According to PBEsol, monoclinic PdPt₅ (space group C2/m, monoclinic) has an average volume per atom of 14.9 A^3/atom.

According to r2SCAN+D4, hexagonal CsC (space group P6̄2m, hexagonal) has an average volume per atom of 31.6 A^3/atom.

When AgNCO (R-3) is measured, the volume is 16.27 Å³/atom (diffraction). At the r2SCAN level, trigonal silver fulminate (AgNCO) (space group R3̄, rhombohedral) shows an average volume per atom of 16.5 A^3/atom.

As measured, CrB4 (Immm) has a volume of 7.48 Å³/atom (293 K, diffraction). At the PET-OMat-S (machine-learned potential) level, orthorhombic CrB₄ (space group Immm, orthorhombic) shows an average volume per atom of 7.4 A^3/atom.

According to PET-OMAD-S (machine-learned potential), tetragonal CsMgSb (space group P4/nmm, tetragonal) has an average volume per atom of 35.2 A^3/atom.

At the r2SCAN level, cubic TiRu₃ (space group Pm3̄m, cubic) shows an average volume per atom of 14.0 A^3/atom.

When PbO2 (P42/mnm) is measured, the volume is 13.88 Å³/atom (diffraction). At the SCAN+rVV10 level, beta-PbO₂ shows an average volume per atom of 14.0 A^3/atom.

Experimentally, InS (Pnnm) has a volume of 23.29 Å³/atom (diffraction). According to rev-vdW-DF2, orthorhombic InS has an average volume per atom of 23.7 A^3/atom.

At the PBEsol level, cubic Sc₆Ga₂N (space group Fm3̄m, cubic) shows an average volume per atom of 18.3 A^3/atom.

According to vdW-DF3-opt2, orthorhombic Ta₂CSi (space group Pmc2₁, orthorhombic) has an average volume per atom of 13.9 A^3/atom.

Experiment gives LiRuIn2 (Fm-3m) a volume of 16.69 Å³/atom (diffraction). According to PBEsol, LiRuIn2 (space group Fm-3m) has an average volume per atom of 16.6 A^3/atom.

As measured, unstrained VRh (P4/mmm) has a volume of 13.58 Å³/atom (diffraction). At the HISS level, orthorhombic VRh (space group Cmmm, orthorhombic) (+3% biaxial strain in the (100) plane) shows an average volume per atom of 13.7 A^3/atom.

According to r2SCAN, orthorhombic Ba₃MgO₄ (space group Pmmm, orthorhombic) has an average volume per atom of 18.5 A^3/atom.

At the PBEsol level, monoclinic MgSn₂HgSe₄ (space group P2/m, monoclinic) shows an average volume per atom of 24.1 A^3/atom.

According to vdW-DF3-opt2, cubic Ga₄P₃Sb (space group P4̄3m, cubic) has an average volume per atom of 22.4 A^3/atom.

According to PBEsol, Y3Hg2In (space group P4/mmm) has an average volume per atom of 25.0 A^3/atom.

At the r2SCAN level, hexagonal Ta₄C₂SiGe (space group P6̄m2, hexagonal) shows an average volume per atom of 13.9 A^3/atom.

At the HISS level, tetragonal HfZr₂Cu (space group P4/mmm, tetragonal) shows an average volume per atom of 20.4 A^3/atom.

According to SevenNet-0 (machine-learned potential), cubic V₃P (space group Pm3̄n, cubic) has an average volume per atom of 12.5 A^3/atom.

According to HSE06, monoclinic Nb₄AsP₃ (space group C2, monoclinic) (-0.75% biaxial strain in the (001) plane) has an average volume per atom of 15.9 A^3/atom.

At the BEEF-vdW level, monoclinic FePt₂ (space group C2/m, monoclinic) shows an average volume per atom of 14.8 A^3/atom.

In the lab, CdTe (F-43m) shows a volume of 34.01 Å³/atom (diffraction). According to PBEsol, hexagonal CdTe (space group P6₃/mmc, hexagonal) has an average volume per atom of 27.3 A^3/atom.

According to HSE06, CoIrGe2 (space group Pmc21) has an average volume per atom of 13.8 A^3/atom.

At the r2SCAN+D3(BJ) level, orthorhombic RbBa₂TaO₅ (space group Immm, orthorhombic) (+1.6% biaxial strain in the (010) plane) shows an average volume per atom of 17.9 A^3/atom.